First-principles data

scheelite calcium tungstate by PET-OMAD-S (machine-learned potential) -> mean atomic volume 12.8 Å³/atom [expt.: volume = 13.02 Å³/atom (298 K, diffraction)]
In4BiSb3 in P-43m by PBEsol -> mean atomic volume 35.4 Å³/atom